Calculated properties

optB88-vdW predicts that NbIrTiAl (F-43m) (remark: not the ground state) has an enthalpy of formation of -0.47 eV/atom.

PBEsol predicts that BaSb2As2O11 (R-3m) has an enthalpy of formation of -1.51 eV/atom.

HSE06 gives PtPd2Cu (P4/mmm) an enthalpy of formation of -0.13 eV/atom.

LDA predicts that Rb2NaInBr4 (P2/m) (remark: doubtful: it includes the strain energy of another functional's geometry) has an enthalpy of formation of -1.60 eV/atom.

HSE06 predicts that Ga3P2As (P3m1) (remark: doubtful: it includes the strain energy of another functional's geometry) has an enthalpy of formation of -0.49 eV/atom.

r²SCAN+SOC gives CaCuAl (P4/nmm) an enthalpy of formation of -0.28 eV/atom.

Experimentally, BaMoO4 (scheelite, tetragonal, I41/a) has a formation enthalpy of -1550 kJ/mol (powder, 298.15 K, solution calorimetry). PBEsol gives BaMoO4 (P21/m) an enthalpy of formation of -2.59 eV/atom.

r²SCAN+SOC predicts that Ti3PtB4 (Pmmm) has an enthalpy of formation of -1.06 eV/atom.

RPA@r²SCAN predicts that Hf2SiN4 (P-3m1) has an enthalpy of formation of -0.95 eV/atom.

r²SCAN predicts that V2Ir3In (P4/mmm) has an enthalpy of formation of -0.43 eV/atom.

HSE06 gives Ta4VC2N3 (P3m1) an enthalpy of formation of -0.86 eV/atom.

PET-OMat-S (machine-learned potential) predicts that BeLi2SnS4 (I-4) has an enthalpy of formation of -0.97 eV/atom.